Computed values

* NiSi (space group Pmmn): DFT-r2SCAN compression modulus 186 GPa [experiment: bulk modulus 162 GPa (powder, 300 K, diamond anvil cell XRD to 44 GPa)]
* Zr4Os2In5 (space group Pbam): DFT-r2SCAN compression modulus 109 GPa
* tetragonal LuNi4P2 (space group P42/mnm, tetragonal): DFT-r2SCAN compression modulus 189 GPa
* cubic Mg3Rh4Al (space group Im-3m, cubic): DFT-r2SCAN compression modulus 150 GPa
* tetragonal KCuO (space group I4/mmm, tetragonal): r2SCAN+U+rVV10 compression modulus 38 GPa
* triclinic NiV2Te2O10 (space group P-1, triclinic): DFT-r2SCAN compression modulus 67 GPa
* monoclinic Ti4CO5 (space group C2, monoclinic): DFT-r2SCAN compression modulus 213 GPa
* tetragonal Sc10Al4O3 (space group I4/mmm, tetragonal): DFT-r2SCAN compression modulus 95 GPa
* Cu3InO6 (space group Cmmm): DFT-r2SCAN compression modulus 190 GPa
* orthorhombic Fe2Rh5Si (space group Pbam, orthorhombic): DFT-r2SCAN compression modulus 236 GPa
* tetragonal KNaGdTaO5 (space group P4/nmm, tetragonal): DFT-r2SCAN compression modulus 87 GPa
* C-type AlP3O9: DFT-r2SCAN compression modulus 70 GPa